How well do first-principles methods describe Yb5Au3 (I4/mcm)?

### Volume
| source | value | notes |
|---|---|---|
| DFT-r2SCAN | 25.9 Å³/atom | calculated |
| lab | 27.06 Å³/atom | diffraction |

### Lattice constant a
| source | value | notes |
|---|---|---|
| DFT-r2SCAN | 7.675 Å | calculated |
| lab | 7.793 Å | diffraction |

### Lattice constant c
| source | value | notes |
|---|---|---|
| DFT-r2SCAN | 14.07 Å | calculated |
| lab | 14.26 Å | diffraction |